First-principles data

r2SCAN gives tetragonal Ta8SbSe [P42/mmc] a modulus of rigidity (G) of 91 GPa and an elastic modulus of 236 GPa.
r2SCAN gives monoclinic Na3NbO4 (sodium orthoniobate) [C2/m] a formation energy of -2.4 eV per atom.
the study of adsorption in the RPA (on RPBE's orbitals and r²SCAN+rVV10's structures) predicts that the (010) surface of Ca3GeI2 [C2/m] (sites: 1) has an adsorption energy of CO in the random phase approximation of -1.57 eV.
the study of a defect (r²SCAN+rVV10, against HSE06's band edges) gives interstitial H in kesterite Cu2CdGeS4 [I-4] a ΔE_f of the defect at midgap under optimal growth conditions for its formation of 1.69 eV.
When NiTe2 (P-3m1) is measured, the volume is 22.94 Å³/atom (diffraction). r2SCAN predicts that orthorhombic NiTe2 (nickel ditelluride) [Pnnm] has a V/N of 23 Å³/atom.
r2SCAN predicts that the (110) surface of Na2AgSb [Cmcm] has a specific surface energy of 0.4 J/m^2.
PBEsol predicts that hexagonal PdAl3 [P63/mmc] has a V/N of 16 Å³/atom.
r2SCAN predicts that monoclinic Co2Sn3 [C2/c] has a density ρ of 8.29 g cm⁻³, an energy above the convex hull of competing phases of 138 meV/atom, a cohesive energy (E_coh) of 3.71 eV per atom and a total DOS at the Fermi energy of 0.33 per eV per atom.